Computed values

PET-OMat-S (machine-learned potential) gives monoclinic Zn3S2Se (Cc, monoclinic) (-2.4% uniaxial deformation along [100]) a mean atomic volume of 21.1 Å³/atom. PET-OMat-S (machine-learned potential) predicts that Ru3Ni (Cmc21) (-1% uniaxial strain along [001]) has a mean atomic volume of 13.1 Å³/atom. PBEsol+D3 predicts that rhombohedral In2SbBi (R3m, rhombohedral) has a mean atomic volume of 36.0 Å³/atom. GFN1-xTB (tight binding) predicts that trigonal Pt3SnS6Se2 (P3m1, trigonal) has a mean atomic volume of 17.0 Å³/atom. PBE+D3(BJ) predicts that orthorhombic BiSbSe3 (Pnma, orthorhombic) has a mean atomic volume of 26.9 Å³/atom. PBEsol gives cubic SnCoCuAg (F-43m, cubic) a mean atomic volume of 14.7 Å³/atom. PBE gives orthorhombic Bi2Ca (Cmcm, orthorhombic) a mean atomic volume of 31.6 Å³/atom. Experimentally, it has a volume of 30.82 Å³/atom (diffraction). rev-vdW-DF2 predicts that rhombohedral AlIn4P5 (R3m, rhombohedral) has a mean atomic volume of 25.3 Å³/atom.